DFT results

r²SCAN gives a sheet of 3R-MoS2 [R3m] (3 layers) (remark: doubtful) an ionization energy of 5.33 eV. Experimentally, MoS2 (2H monolayer, P63/mmc) has an ionisation energy of 6.02 eV (monolayer, UPS).